When ordered Mg0.5Cd0.25Zn0.25O [Pmmm] is calculated with vdW-DF-cx, the average volume per atom is 10.8 Å³ per atom. We ran DFT (PBEsol) on rubidium sodium hydride (RbNa2H3) [Immm] and found that its average volume per atom is 18.0 Å³ per atom. When the Rh-Pd-Zn-Al compound RhPdZnAl [P4mm] (pressure: 12 GPa) is calculated with HISS, the average volume per atom is 12.8 Å³ per atom. When monoclinic indium digermanate (ε_biax = +0.5% in the (001) plane) is calculated with PET-OMAD-S (machine-learned potential), the average volume per atom is 13.1 Å³ per atom. When unstrained In2Ge2O7 (C2/m) is measured, the volume is 12.54 Å³/atom (diffraction). When ordered HgS0.25Se0.5Te0.25 [I-42m] is calculated with r2SCAN meta-GGA, the average volume per atom is 30.0 Å³ per atom. We ran r2SCAN meta-GGA on MgAgSe2O6 [C2/m] and found that its average volume per atom is 14.7 Å³ per atom. We ran r2SCAN meta-GGA on tantalum tungsten molybdenum phosphide (TaW2MoP4) [P3m1] and found that its average volume per atom is 14.8 Å³ per atom. When the La-Pt-Pb compound LaPtPb3 [I4mm] is calculated with HSE06 hybrid DFT, the average volume per atom is 28.5 Å³ per atom. When zirconium copper arsenide (Zr2CuAs4) [P-4m2] (ε_biax = +1.5% in the (001) plane) is calculated with HSE06 hybrid DFT, the average volume per atom is 18.7 Å³ per atom. We ran Tersoff (force field) on Si (elemental silicon) [Ia-3] and found that its average volume per atom is 18.3 Å³ per atom. Measurements on it find a volume of 18.26 Å³/atom (diffraction). When CN3Nb4 [Pm] is calculated with HISS+SOC, the average volume per atom is 11.7 Å³ per atom. When titanium zinc germanide (Ti2ZnGe) [I4/mmm] is calculated with HSE06 hybrid DFT, the average volume per atom is 15.2 Å³ per atom. When ordered MnS0.25Te0.75 [R3m] is calculated with DFT (PBEsol) (remark: not the ground state), the average volume per atom is 27.2 Å³ per atom. When the Ni-Pd compound NiPd5 [Cmmm] is calculated with DFT (PBEsol), the average volume per atom is 14.0 Å³ per atom. When Ca3AtI5 [R3] is calculated with rVV10, the average volume per atom is 40.6 Å³ per atom. We ran r2SCAN meta-GGA on the Nb-Ru compound NbRu5 [P-62m] and found that its average volume per atom is 14.2 Å³ per atom.